Computed values

KNaGeF6 in F-43m by DFT (PBEsol) (remark: without LO-TO splitting) => maximum zone-center phonon frequency (no LO-TO splitting) 606 cm-1
In2GaAlO6 in P-6m2 by r2SCAN meta-GGA => orientationally averaged effective hole mass (harmonic average) 1.905 m0, VRH shear modulus G 89.88 GPa, isotropic Young's modulus in the Voigt–Reuss–Hill (VRH) scheme 234.9 GPa, stiffness matrix element C11 307.1 GPa, stiffness matrix element C12 161.3 GPa
tetragonal ordered Hf0.5Ti0.5O2 in I-4m2, no. 119, +1.5% biaxial strain in the (001) plane by DFT-LDA => theoretical direct band gap 2.333 eV
HoMn16Co12 in I-43m by DFT (PBE) => lattice constant a 8.725 Å
orthorhombic NbSe4W in Cmmm, no. 65 by DFT (PBEsol) => lowest zone-center optical phonon frequency (negative if imaginary) -34.45 cm-1
Sr2NbGaO6 in Fm-3m by DFT (PBE) => E_form -2.7 eV per atom
tetragonal InZn2Zr in P4/mmm, no. 123 by DFT (PBE) (remark: without LO-TO splitting) => maximum zone-center phonon frequency (no LO-TO splitting) 212 cm-1
trigonal AlN2W in P3m1, no. 156, +2.4% biaxial strain in the (0001) plane by r2SCAN meta-GGA => atomic volume 11 Å³/atom
tetragonal CdSnTe2 in P4mm, no. 99 by DFT-LDA (remark: doubtful: it includes the strain energy of another functional's geometry) => E_form 0.0 eV per atom
orthorhombic Cd2MnSeTe2 in Imm2, no. 44, -1% biaxial strain in the (001) plane by DFT (PBEsol) => longest Mn–X distance (X = first-shell neighbor) 2.694 Å, out-of-plane strain ε⊥ for the (001) orientation 1.482 %
orthorhombic ordered Sn0.5Ge0.5O2 in Cmmm, no. 65 by r2SCAN meta-GGA => lowest zone-center optical phonon frequency (negative if imaginary) 133.1 cm-1
wurtzite GaN by revPBE => theoretical direct band gap 1.755 eV [measured: band gap = 3.4 eV (wurtzite, optical)]
NaMgNdHg in F-43m by SevenNet-l3i5 (machine-learned potential) (remark: not the ground state) => atomic volume 27 Å³/atom
hexagonal HfMoN2 in P-6m2, no. 187, -2% uniaxial strain along [1-100] by DFT (PBE) => mean strain normal to the load axis 0.473 %
hexagonal CdPbSe2 in P-6m2, no. 187 by vdW-DF2 (remark: doubtful: it includes the strain energy of another functional's geometry) => E_form -0.4 eV per atom
Mo2ReS6 in Cm, -3% biaxial strain in the (001) plane by PBE+D3(BJ) => DOS near EF (about ±0.2 eV) 0.347 states/eV per atom, strain energy 17.97 meV per atom, mean in-plane stress (negative in compression) -6.831 GPa